Simulation summary

SrLiZn intermetallic [P4/nmm] (cell parameters taken from SrMgZn) was studied in PET-OMat-S (machine-learned potential), where its lowest zone-centre optic mode frequency (negative when imaginary) equals 46.39 cm^-1. ordered Ge0.625Sn0.375 [R3m] was studied in r²SCAN+rVV10, where its average volume per atom equals 27.0 Å^3/atom. TaO2At [Cmcm] was studied in r²SCAN+D3(BJ), where its directional harmonic mean hole mass ⟨1/m_h*⟩⁻¹ equals 0.558 m_e, its modulus of rigidity (Hill average) equals 39.26 GPa, its Young's modulus (Voigt–Reuss–Hill average) equals 97.50 GPa and its ν_VRH equals 0.242. InAl3N2PAs [P1] was studied in r2SCAN meta-GGA, where its Γ-point frequency of the computational cell's topmost phonon branch equals 636.8 cm^-1 and its formation energy referenced to the I-4 phases of In4N2PAs and Al4N2PAs equals -3.488 meV/atom. MgHfZrZn intermetallic [P4mm] was studied in r2SCAN meta-GGA, where its E_form equals -0.12 eV per atom. Within SevenNet-0 (machine-learned potential), Pb3ZnSe4 [I-42m] is found to have an E_form of -0.50 eV per atom. CrNi4 intermetallic [I4/m] was studied in BEEF-vdW, where its lowest zone-centre optic mode frequency (negative when imaginary) equals 196.0 cm^-1. Ga2Ti6BC [Fm-3m] was studied in SCAN+rVV10, where its average volume per atom equals 14.6 Å^3/atom. La2Rh3Al [R-3m] was studied in PET-OMat-S (machine-learned potential), where its bulk modulus equals 108 GPa. Al2In2PAs3 [P-4m2] (-1% biaxial strain parallel to (110)) was studied in HSE12, where its theoretical band gap E_g equals 1.98 eV. Within HSE06 hybrid DFT, CaMn2P2 [P-3m1] (-1.5% uniaxial strain along [0001]) (remark: doubtful) is found to have an average volume per atom of 20.9 Å^3/atom. Within r2SCAN meta-GGA, barium iridium zinc oxide (Ba2IrZnO6) [Fm-3m] (+2% biaxial strain parallel to (001)) (remark: not the ground state) is found to have an average volume per atom of 13.5 Å^3/atom. Within DFT (PBEsol), Mg4Ag3Ga intermetallic [P4/mmm] is found to have an average volume per atom of 17.9 Å^3/atom. ZnCd3S3Te [P3m1] was studied in BEEF-vdW (remark: without LO-TO splitting), where its top zone-centre optical mode equals 299 cm^-1. Ta4CN [P-3m1] was studied in SevenNet-l3i5 (machine-learned potential), where its average volume per atom equals 13.8 Å^3/atom. La6InSn3 intermetallic [Pmm2] was studied in HISS (remark: doubtful: it relaxed to a cell whose proportions differ from the given one's by over 8%), where its DOS within ~0.2 eV of E_F equals 0.714 states/eV per atom. In2PdNi intermetallic [P4/mmm] (applied [001]–[100] shear of +2.25%) was studied in HSEsol, where its theoretical band gap E_g equals 0.00 eV. Sc5Co4Ni [P4/mmm] was studied in DFT-LDA, where its DOS within ~0.2 eV of E_F equals 0.665 states/eV per atom and its maximum site-projected spin moment equals 0.003 μ_B. Within DFT (PBEsol), cesium gold zirconium fluoride (CsAuZrF6) [C2] is found to have a D_calc of 4.484 g cm⁻³, a mean nearest-neighbour (NN) spacing of 2.157 Å, a length of lattice vector a of 6.236 Å, a b-axis length of 10.69 Å, a lattice angle β of the conventional cell of 92.81 ° and a mean Au-site bond distance (CN = 6) of 2.554 Å. Ti2TaIn intermetallic [P4/mmm] was studied in HSE06 hybrid DFT, where its theoretical band gap E_g equals 0.00 eV. Within DFT (PBEsol), hafnium palladium zinc silicide (HfPdZnSi2) [I-4m2] (remark: without LO-TO splitting) is found to have a top zone-centre optical mode of 552 cm^-1. beryllium mercury zinc selenide (Be3Hg2ZnSe6) [P3m1] (cell parameters taken from Be3Hg2ZnS6) was studied in r2SCAN meta-GGA, where its theoretical band gap E_g equals 0.44 eV. Within PET-OMAD-S (machine-learned potential), lithium vanadium telluride (LiVTe2) [P63/mmc] is found to have an average volume per atom of 20.7 Å^3/atom. Within MS2, Ti2Ni intermetallic [I4/mmm] (cell parameters taken from Ti2Pd) is found to have a DOS within ~0.2 eV of E_F of 0.812 states/eV per atom and a mean magnitude of the group velocity on the Fermi surface of 3.425 10⁵ m/s. Within r2SCAN meta-GGA, GeC2N4 [Pn-3m] is found to have a theoretical band gap E_g of 5.04 eV. Within HSE06 hybrid DFT, In2GaP2Sb [Cm] (remark: doubtful) is found to have a directional harmonic mean hole mass ⟨1/m_h*⟩⁻¹ of 0.128 m_e. Bi-I (+0.8% biaxial strain parallel to (11-20)) was studied in HSE06 hybrid DFT, where its lowest zone-centre optic mode frequency (negative when imaginary) equals 92.23 cm^-1. Within MS-B86bl, titanium copper antimonide (TiCu2Sb) [P4/mmm] is found to have an E_form of -0.21 eV per atom. TaMo8 intermetallic [I4/mmm] was studied in DFT (PBEsol), where its bulk modulus equals 274 GPa. Within DFT-LDA, copper zirconium antimonide (CuZr2Sb3) [P-4m2] is found to have an average volume per atom of 21.0 Å^3/atom. Experimentally, it has a volume of 22.51 Å³/atom (diffraction). Within PET-MAD-S 1.6+D3(BJ) (machine-learned potential), AtCl3 [Cmc21] (+3.6% shear strain between [100] and [001]) (remark: doubtful: it relaxed to a cell whose proportions differ from the given one's by over 8%) is found to have a strain energy E_s of 0.452 meV/atom and a shear stress of 0.118 GPa. Within LC-ωPBE, ordered SrS0.5Se0.5 [R3m] is found to have a theoretical band gap E_g of 8.13 eV.